Mg3HgTe4 (P-43m), +3% uniaxial strain along [001] | AM05 | V/N: 34 Å3/atom
GeBi2Te4 (R-3m, No. 166), +1.5% axial strain in the [1-100] direction | LDA | V/N: 31 Å3/atom; vs expt.: unstrained GeBi2Te4 (R-3m): volume 29.61 Å³/atom (diffraction)
YZnBC (P4/nmm, No. 129) | r2SCAN+SOC | V/N: 13 Å3/atom
LuY2Cu (P4/mmm, No. 123) | PBEsol | V/N: 25 Å3/atom
MgLaNi2Sb2 (P-3m1, No. 164) | PBEsol | V/N: 20 Å3/atom
CsLiZnTe2 (P3m1, No. 156) | optB86b-vdW | V/N: 32 Å3/atom
Li3N (Pm-3m, No. 221), +3% axial strain in the [001] direction | PET-MAD-S 1.6+D3(BJ) (machine-learned potential) | V/N: 15 Å3/atom; vs expt.: unstrained Li3N (P6/mmm): volume 11.36 Å³/atom (diffraction)
RhNiSi4 (R-3m, No. 166) | PET-OMAD-S (machine-learned potential) | V/N: 14 Å3/atom
In2AlGa3Sb6 (P1, No. 1) | r2SCAN | V/N: 31 Å3/atom
Ba2PdAgC (P4/mmm, No. 123) | SOGGA | V/N: 26 Å3/atom
B2 PdAl (Pm-3m), +1.2% biaxial strain in the (001) plane | SG4 (remark: doubtful: the k-mesh, or the interpolation on it, may be too coarse) | V/N: 14 Å3/atom
Ag4SnSb (P4/mmm, No. 123) | PBEsol | V/N: 19 Å3/atom
HgSiSe (Pmn21) | SevenNet-0+D3(BJ) (machine-learned potential) (remark: doubtful: it relaxed to a cell whose proportions differ from the given one's by over 8%) | V/N: 22 Å3/atom
Au3AsTe4 (I-42m, No. 121) | PET-OMAD-S (machine-learned potential) | V/N: 30 Å3/atom
orthorhombic SrH2 | r2SCAN | V/N: 15 Å3/atom; vs expt.: volume 14.93 Å³/atom (293 K, diffraction)
Al5N2AsSb2 (R3m, No. 160) | r2SCAN (remark: doubtful: it relaxed to a cell whose proportions differ from the given one's by over 8%) | V/N: 20 Å3/atom
CdGaAlSSe3 (P1, No. 1), (001) plane strained biaxially by -2% | HSE12 | V/N: 25 Å3/atom
Lu2Si2O7 (Fd-3m, No. 227) | PBEsol | V/N: 10 Å3/atom; vs expt.: Lu2Si2O7 (C2/m): volume 12.51 Å³/atom (293 K, diffraction)
MgHg3RhNi (C2/m, No. 12), under 12 GPa pressure | HSE06 | V/N: 18 Å3/atom
SiC (Imm2, No. 44), (010) plane strained biaxially by +1.5% | PBEsol | V/N: 11 Å3/atom; vs expt.: unstrained SiC (R3m): volume 10.34 Å³/atom (diffraction)
AgCuCdSiTe4 (I-4, No. 82), (110) plane strained biaxially by +2% | LDA | V/N: 29 Å3/atom
antifluorite Mg2C | revM06 | V/N: 13 Å3/atom
In4NSbPAs (Cm, No. 8), -0.75% axial strain in the [010] direction | PBEsol | V/N: 25 Å3/atom
BeCdZn2S4 (I-42m, No. 121) | r2SCAN | V/N: 19 Å3/atom
Mg3Sc4Rh (P4/mmm, No. 123) | PBEsol | V/N: 21 Å3/atom
Sc2ZrGa (Pmmm) | LDA | V/N: 19 Å3/atom
Al4N3P (P-43m, No. 215), (001) plane strained biaxially by +1.5% | r2SCAN | V/N: 13 Å3/atom
CrIrAu2 (P4/mmm) | r2SCAN | V/N: 16 Å3/atom
MgCdZn3Se5 (R3m) | BLYP | V/N: 27 Å3/atom
TaMo2Ga (P4/mmm) | r2SCAN | V/N: 16 Å3/atom
tetragonal VIr | PBEsol | V/N: 13 Å3/atom; vs expt.: volume 13.79 Å³/atom (diffraction)
Au2GeSe3 (Imm2, No. 44) | rev-vdW-DF2 | V/N: 26 Å3/atom